Lattice constant a: calculated and measured

LaAgTiO4 (P4/nmm): calculated: HSE06 hybrid DFT 3.715 Å | experiment: 3.747 Å (diffraction)
pyrochlore iridate Y2Ir2O7: calculated: r2SCAN meta-GGA 10.16 Å; GGA-PBEsol 10.11 Å | experiment: 10.176 Å (polycrystal, 295 K)
ThPtAl (P-62m): calculated: r2SCAN meta-GGA 7.303 Å | experiment: 7.271 Å (Fe2P type, along a)
RhPb2 (I4/mcm): calculated: GGA-PBEsol 6.675 Å; r2SCAN meta-GGA 6.73 Å; GGA-PBE 6.799 Å | experiment: 6.664 Å (C16 type); 6.674 Å (CuAl2 type, X-ray diffraction); 6.65 Å (CuAl2 type (C16)); 6.651 Å (CuAl2 type, X-ray diffraction)
PbBi4Te7 (P-3m1): calculated: rev-vdW-DF2 4.453 Å; PBE+D3(BJ) 4.416 Å; r2SCAN+D3(BJ) 4.424 Å | experiment: 4.421 Å (trigonal)
SmNi2Ge2 (I4/mmm): calculated: GGA-PBEsol 4.054 Å | experiment: 4.086 Å (CeAl2Ga2 type); 4.098 Å (single crystal, 295 K, single-crystal X-ray diffraction)
InTe (I4/mcm): calculated: GGA-PBEsol 8.308 Å | experiment: 8.444 Å (B37); 8.437 Å (TlSe type, tetragonal); 8.44 Å (tetragonal)
double perovskite Ba2YbNbO6: calculated: r2SCAN meta-GGA 8.379 Å | experiment: 8.384 Å (powder X-ray diffraction)
NdBi2O4I (P4/mmm): calculated: GGA-PBEsol 3.944 Å | experiment: 3.96 Å (diffraction)
tetragonal SrC2 (I4/mmm): calculated: r2SCAN meta-GGA 4.104 Å; BLYP 4.194 Å; GGA-PBEsol 4.056 Å; GGA-PBE 4.123 Å; DFT-LDA 3.992 Å; HSE06 hybrid DFT 4.11 Å; PBE0 4.107 Å; r2SCAN0 4.096 Å | experiment: 4.121 Å (tetragonal, CaC2 type); 4.11 Å (tetragonal); 4.1 Å (C11, CaC2 type); 4.114 Å (powder, diffraction)
Gd2Zn6Ge3 (P-62m): calculated: PBE+U 7.624 Å; GGA-PBEsol 7.493 Å | experiment: 7.594 Å (diffraction)
sperrylite (PtAs2): calculated: PBE0 5.978 Å; HSEsol 5.937 Å; BEEF-vdW 6.104 Å; DFT-LDA 5.943 Å; GGA-PBEsol 5.983 Å; r2SCAN meta-GGA 6.009 Å; GGA-PBE 6.059 Å; HSE06 hybrid DFT 5.976 Å | experiment: 5.94 Å (sperrylite, pyrite type, X-ray diffraction)